Calculated properties

Formula, Space group, System, experimental value, Functional, Remark, Result
TaSi2, "Fddd, no. 70", -, -, GGA-PBE, -, N(E) within ~0.2 eV of E_F 0.282 states/eV per atom
Ba2PNbO6, "P4/mmm, no. 123", -, -, MACE-MPA-0 (machine-learned potential), doubtful: it relaxed to a cell whose proportions differ from the given one's by over 8%, G_VRH 46.96 GPa; E_VRH 123.5 GPa; elastic stiffness constant C11 251.2 GPa; elastic stiffness constant C12 81.47 GPa; elastic stiffness constant C13 82.73 GPa; elastic stiffness constant C33 104.0 GPa
LaFe4P12, "Im-3, no. 204", -, -, GGA-PBE, doubtful, N(E) within ~0.4 eV of E_F 0.305 states/eV per atom
monoclinic Nb6C5, -, -1.2% uniaxial strain along [100], -, revPBE, -, N(E) within ~0.4 eV of E_F 0.354 states/eV per atom
tetragonal LiInO2, -, +1% uniaxial strain along [001], -, LDA, -, V/N 10.6 A^3/atom
Ta6AsP5, "P-62m, no. 189", +2% uniaxial strain along [0001], -, GGA-PBEsol, -, N(E) within ~0.4 eV of E_F 0.314 states/eV per atom; E(ε) − E(0) 5.262 meV/atom; axial stress under uniaxial loading (tensile positive) 5.743 GPa
CSi3, "R3m, no. 160", -, -, GGA-PBE, -, N(E) within ~0.2 eV of E_F 0.183 states/eV per atom; average Fermi velocity 6.502 10⁵ m/s
SnSi5C6, C2, -, -, r²SCAN, -, V/N 11.1 A^3/atom
FeMn, "Pm-3m, no. 221", -, -, WC, -, net magnetization 1.62 μB per atom
Ge3Si3N8, "P-6, no. 174", "+3% uniaxial strain along [1-100], other dimensions held", -, GGA-PBEsol, -, nearest-neighbor distance averaged over all atoms 1.787 angstrom; shortest Ge–neighbor distance in the first coordination shell 1.842 angstrom; maximum first-shell bond length around germanium 1.893 angstrom
GeSi5C6, P3m1, +1.5% uniaxial strain along [11-20], -, GLLB-SC, -, electron band mass 0.46 m0
Cs2Na2Sb2O5, "Cm, no. 8", +1% biaxial strain in the (010) plane, -, GGA-PBE, -, maximum first-shell bond length around oxygen 2.109 angstrom; strain perpendicular to the (010) plane -0.282 %
FeBr2, -, two-dimensional structure, -, WC, -, net magnetization 1.33 μB per atom
Co2PbSb3O8, "Ama2, no. 40", -, -, PBE+U, -, V/N 16.1 A^3/atom
wurtzite AlSb, P63mc, "+2.4% biaxial strain in the (11-20) plane, other dimensions held", unstrained AlSb (F-43m): highest zone-centre phonon 319 cm⁻¹ (infrared reststrahlen reflectivity), GGA-PBE, without LO-TO splitting, top zone-centre optical mode 293 cm^-1
YSc2InN4, "I-4m2, no. 119", "+1.5% biaxial strain in the (001) plane, other dimensions held", -, r²SCAN+D3(BJ), -, E(ε) − E(0) 7.627 meV/atom; direction-averaged in-plane stress σ_ip (positive for tension) 6.284 GPa
hcp Cu, "P63/mmc, no. 194", -, -, r²SCAN, -, N(E) within ~0.2 eV of E_F 0.308 states/eV per atom; average Fermi velocity 10.50 10⁵ m/s
SrRuO3, I4/mcm, -, "SrRuO3 (perovskite, Pnma): ordered moment 1.4 μB (for Ru, neutron diffraction)", GGA-PBEsol, doubtful, maximum local spin moment 1.094 μ_B
Li2TaNbO6, "R3, no. 146", -1% biaxial strain in the (0001) plane, -, SevenNet-l3i5+D3(BJ) (machine-learned potential), -, V/N 10.6 A^3/atom
Sc3AlN4, "P4/mmm, no. 123", -2.4% uniaxial strain along [110], -, GGA-PBEsol, -, unit cell dimension a 3.082 angstrom; cell parameter along the c axis 8.769 angstrom; mass per unit volume 4.345 g cm⁻³; nearest-neighbor distance averaged over all atoms 2.116 angstrom; shortest Sc–neighbor distance in the first coordination shell 2.121 angstrom; maximum first-shell bond length around scandium 2.293 angstrom
Ba3SrZr2O8, "Amm2, no. 38", -1.5% uniaxial strain along [001], -, r²SCAN, -, calculated electronic band gap 3.57 eV
CsCaMnF6, "Imma, no. 74", -, -, PBE+U, -, unit cell dimension a 7.882 angstrom; lattice parameter b 8.115 angstrom; cell parameter along the c axis 10.51 angstrom
TaTe4, "P4/mcc, no. 124", -, "a = 6.515, c = 6.811 Å (X-ray diffraction)", r²SCAN, -, unit cell dimension a 6.615 angstrom; cell parameter along the c axis 6.922 angstrom; mass per unit volume 7.582 g cm⁻³; nearest-neighbor distance averaged over all atoms 2.892 angstrom
MgCdZn2O4, P4/mmm, -, -, HSE06+D3(BJ), -, calculated electronic band gap 1.81 eV